How well do first-principles methods describe Ba3Pb2(BO3)3Cl (C2221)?

Volume: calculated: r2SCAN+rVV10 16.36 Å³/atom; r2SCAN 16.7 Å³/atom | expt.: 16.68 Å³/atom (296 K, diffraction)